## HGaO2 (R-3m), on the lattice of HAlO2
DFT-PBEsol results
calculated E_g (direct): 4.763 eV
experiment: HGaO2 (Pnma): band gap 4.9 eV (nanostructure, UV-vis absorption)

## monoclinic ordered AgGaS1.5Te0.5 (C2), biaxially strained by +1.5% in the (010) plane
DFT-r2SCAN results
lowest zone-centre optic mode frequency (negative when imaginary): 24.46 1/cm

## orthorhombic TiS3 (titanium trisulfide) (Cmcm), biaxially strained by +1.5% in the (010) plane
r²SCAN+D3(BJ) results
strain energy: 4.078 meV atom⁻¹
mean biaxial stress (tension positive): 2.265 GPa

## monoclinic ordered MgSbS2Br0.5Cl0.5 (Cm)
DFT-HSE06 results
E_form: -1.02 eV atom⁻¹

## orthorhombic Nb3C (Cmcm)
vdW-DF2 results
DOS within ~0.2 eV of E_F: 0.513 states/eV per atom

## rhombohedral BaNi2Cd (R-3m), lattice fixed to that of BaRh2Cd
DFT-PBEsol results
DOS within ~0.2 eV of E_F: 0.737 states/eV per atom
average v_F: 4.245 10⁵ m/s

## rhombohedral Al5P2As2Bi (R3m), biaxially strained by -1% in the (0001) plane
PET-OMAD-S (machine-learned potential) results
average volume per atom: 23.0 Å^3/atom

## cubic Li2TlAs (Fm-3m)
r²SCAN+D3(BJ) results
average volume per atom: 18.4 Å^3/atom

## monoclinic In4Al2AsPSb4 (C2)
SG4 results
E_form: -0.06 eV atom⁻¹

## orthorhombic AgO2 (Immm), lattice fixed to that of LiO2
DFT-r2SCAN results
calculated band gap: 0.00 eV

## rhombohedral KBr2Cl (R-3m)
rSCAN results
average volume per atom: 45.3 Å^3/atom

## monoclinic Al3N2As (Cm)
r²SCAN+SOC results
remark: doubtful: it includes the strain energy of another functional's geometry
E_form: -0.84 eV atom⁻¹

## tetragonal KAlGeO4 (I-4)
DFT (LDA) results
E_form: -2.56 eV atom⁻¹

## NaLiClI (Cc)
r²SCAN+D3(BJ) results
remark: doubtful: it includes the strain energy of another functional's geometry
ΔE_mix vs. I-42d Li2ClI and I-42d Na2ClI: -4.903 meV atom⁻¹

## InGa3P3As (P3m1)
PET-MAD-S 1.6 (machine-learned potential) results
E_form: -0.43 eV atom⁻¹

## tetragonal Ti2Ni5Pd (I4/mmm)
DFT (LDA) results
remark: doubtful: it includes the strain energy of another functional's geometry
E_form: -0.50 eV atom⁻¹

## trigonal ordered Hf0.5Ti0.5SeTe (P3m1), biaxially strained by -1% in the (0001) plane
optB88-vdW results
DOS within ~0.2 eV of E_F: 0.313 states/eV per atom
strain energy: 2.078 meV atom⁻¹
mean biaxial stress (tension positive): -1.094 GPa

## Mg4GeSiO8 (P3m1)
TASK results
electron band mass: 0.54 m_0

## rhombohedral TiPdS2 (R-3m)
DFT-HSE06 results
average volume per atom: 18.2 Å^3/atom

## cubic LiNbPtZn (F-43m)
LC-ωPBE results
calculated E_g (direct): 5.605 eV

## tetragonal LiZrBi (P4/nmm)
DFT-PBEsol results
E_form: -0.34 eV atom⁻¹

## GaAl2BSb4 (R3m)
DFT-HSE06 results
E_form: 0.01 eV atom⁻¹

## rhombohedral CsKPtH2 (R3m)
TM results
E_form: -0.19 eV atom⁻¹

## orthorhombic GeS2 (germanium disulfide) (Fdd2), +1.6% axial strain along [010] at fixed cross-section
DFT-PBEsol results
strain energy: 1.052 meV atom⁻¹
uniaxial stress (tension positive): 0.762 GPa

## rhombohedral CaIrGe2 (R-3m)
DFT-PBEsol results
DOS within ~0.2 eV of E_F: 0.584 states/eV per atom
average v_F: 4.117 10⁵ m/s
VRH shear modulus G: 29.98 GPa
Young's modulus (Voigt–Reuss–Hill average): 80.65 GPa
elastic stiffness constant C11: 190.7 GPa
elastic stiffness constant C12: 106.3 GPa

## rhombohedral ZrTe2 (zirconium ditelluride) (R-3m)
rVV10 results
remark: without LO-TO splitting
maximum zone-center phonon frequency (no LO-TO splitting): 200 1/cm

## PbZnSe2 (P63mc)
DFT-r2SCAN results
E_form: -0.60 eV atom⁻¹

## orthorhombic GaO (gallium monoxide) (Imm2), -1% strain applied along the [010] axis
DFT-HSE06 results
calculated E_g (direct): 2.851 eV

## tetragonal ZrHf2Ru3 (P4/mmm)
DFT-PBEsol results
K_0: 208 GPa

## A15 Nb3Rh, +1% strain applied along the [110] axis
DFT-PBEsol results
DOS within ~0.2 eV of E_F: 0.790 states/eV per atom
strain energy: 1.071 meV atom⁻¹
uniaxial stress (tension positive): 2.075 GPa

## LuAg2Al (Fm-3m)
r²SCAN+SOC results
average volume per atom: 18.7 Å^3/atom

## tetragonal VSb2 (vanadium diantimonide) (I4/mcm), biaxially strained by -3% in the (110) plane
DFT-r2SCAN results
DOS within ~0.2 eV of E_F: 0.663 states/eV per atom
strain energy: 28.44 meV atom⁻¹
mean biaxial stress (tension positive): -8.114 GPa